{"compound": "Ni5PtAl2", "space_group": "I4/mmm", "method": "PET-OMat-S (machine-learned potential)", "atomic volume [Å³ per atom]": 12}
{"compound": "UPS", "space_group": "P4/nmm, no. 129", "method": "PET-OMat-S (machine-learned potential)", "atomic volume [Å³ per atom]": 19, "experiment": "volume 19.34 Å³/atom (diffraction)"}